{"formula": "cubic MgTiRhIn", "sg": "F-43m", "xc": "TPSSh", "computed Eg^dir [eV]": 1.594}
{"formula": "orthorhombic Hg2SeTe", "sg": "Pmm2", "case": "lattice parameters set to Cd2SeTe values", "xc": "ωB97X", "remark": "doubtful: the run may have ended in a false, metastable or unconverged electronic or spin state", "computed Eg^dir [eV]": 1.406}
{"formula": "monoclinic Zn2HgSbI3", "sg": "Pm", "xc": "r2SCAN0", "computed Eg^dir [eV]": 2.122}
{"formula": "NaZn2AlS4", "sg": "I-42m", "xc": "optB88-vdW", "computed Eg^dir [eV]": 2.380}
{"formula": "tetragonal KCsLi2S2", "sg": "P4mm", "xc": "DD-RSH-CAM", "computed Eg^dir [eV]": 4.483}
{"formula": "tetragonal YScIn2N4", "sg": "P4mm", "xc": "Hartree-Fock", "computed Eg^dir [eV]": 8.951}
{"formula": "MgCa4O5", "sg": "I4/m", "xc": "HSE06", "computed Eg^dir [eV]": 5.954, "harmonic mean of the directional hole effective masses [m₀]": 0.867}
{"formula": "tetragonal AuAl3As2Se2", "sg": "P-4m2", "xc": "LC-ωPBE", "computed Eg^dir [eV]": 6.306}
{"formula": "rhombohedral LiRhTe2", "sg": "R-3m", "xc": "WC", "remark": "doubtful: the gap is so narrow that the bands may be crossed or inverted", "computed Eg^dir [eV]": 0.696}
{"formula": "trigonal CsAgSnCl6", "sg": "P312", "case": "shear strain of +6.75% between the [11-20] and [1-100] directions", "xc": "evGW0@r2SCAN", "computed Eg^dir [eV]": 4.959}
{"formula": "NaYRuH6", "sg": "F-43m", "xc": "PBE0", "computed Eg^dir [eV]": 4.779, "Hill-averaged shear modulus GH [GPa]": 50.12, "E_VRH [GPa]": 122.1, "stiffness matrix element C11 [GPa]": 141.9, "stiffness matrix element C12 [GPa]": 37.24, "stiffness matrix element C44 [GPa]": 48.69}
{"formula": "wurtzite ZnS", "xc": "SCAN0", "computed Eg^dir [eV]": 4.433, "experimental value": "band gap = 3.91 eV (2H, 2 K, gap at Gamma)"}
{"formula": "CsRbAu2Br2F4", "sg": "Cm", "case": "on the lattice of CsRbAu2Cl2F4", "xc": "HSEsol", "computed Eg^dir [eV]": 2.185}
{"formula": "rhombohedral GeSi4C5", "sg": "R3m", "xc": "HSE06", "computed Eg^dir [eV]": 3.676}
{"formula": "cubic CsTaO3", "sg": "Pm-3m", "xc": "r²SCAN", "computed Eg^dir [eV]": 2.245}
{"formula": "wurtzite CdO", "case": "-1% strain applied along the [1-100] axis", "xc": "HSE06", "computed Eg^dir [eV]": 0.865, "experimental value": "unstrained CdO (Fm-3m): smallest direct gap = 2.2 eV"}
{"formula": "tetragonal LiCuGa2Se4", "sg": "I-42m", "xc": "HSE06", "computed Eg^dir [eV]": 1.604}
{"formula": "trigonal InAl3Sb4", "sg": "P3m1", "xc": "rev-vdW-DF2", "computed Eg^dir [eV]": 0.532}
{"formula": "tetragonal Al3PAs2", "sg": "I-4m2", "xc": "WC", "computed Eg^dir [eV]": 1.718}
{"formula": "tetragonal Mg3Hg2Se5", "sg": "I-4m2", "xc": "SCAN", "computed Eg^dir [eV]": 0.860}
{"formula": "rhombohedral BN", "case": "biaxially strained by -1.5% in the (0001) plane", "xc": "DD-RSH-CAM", "computed Eg^dir [eV]": 7.440, "experimental value": "BN (hexagonal (layered), P63/mmc): smallest direct gap = 6.42 eV (film, 300 K, photocurrent excitation spectroscopy)"}
{"formula": "monoclinic Ag2Ga2Se3Te", "sg": "C2", "xc": "HSE06", "computed Eg^dir [eV]": 1.323}
{"formula": "vaterite CaCO3 (Ama2 model)", "xc": "HSE06", "computed Eg^dir [eV]": 7.039}
{"formula": "orthorhombic SnCdSeTe", "sg": "Pmn21", "case": "lattice parameters set to SnGeSeTe values", "xc": "HSE06", "computed Eg^dir [eV]": 1.162}